rhombohedral WS2, sheet, N = 5 layers | DFT (LDA) (remark: doubtful) | ionization energy: 4.87 eV [experiment: WS2 (R3m): ionisation energy = 5.74 eV (film, 1 layer)]
L12 La3In (Pm-3m), neutral In vacancy, 32-atom cell | DFT-r2SCAN | electronic density of states near the Fermi level (within about 0.4 eV): 1.293 states/eV per atom
ordered Ge0.5Si0.5O2 (001) surface (No. 14), 7.1 Å slab | RPBE | electron affinity: 3.92 eV
Sn2SbS2I3 (No. 36), sheet, N = 2 layers | DFT (LDA) | electron affinity: 4.48 eV
SnC (No. 58) | DFT-PBEsol | atomic volume: 16.1 Å3/atom
ordered Sc0.8Al0.2N (No. 166), In at the Al position, sublattice concentration 1/4 | DFT (LDA) | calculated E_gap (HOMO-LUMO): 0.186 eV
NiPdGe2 (100) surface (No. 31), 3.6 Å slab | DFT-r2SCAN (remark: doubtful: it includes the strain energy of another functional's geometry) | specific surface energy: 1.16 J/m^2
HfZrN2 (C2/m), (010) surface, 4.8 Å film | DFT-r2SCAN (remark: doubtful: it includes the strain energy of another functional's geometry) | specific surface energy: 2.61 J/m^2